Calculated properties

1. BaCd2P2 (space group P-3m1): DD-r²SCANH with spin-orbit coupling theoretical band gap 1.61 eV; vs expt.: band gap 1.46 eV (powder, photoluminescence)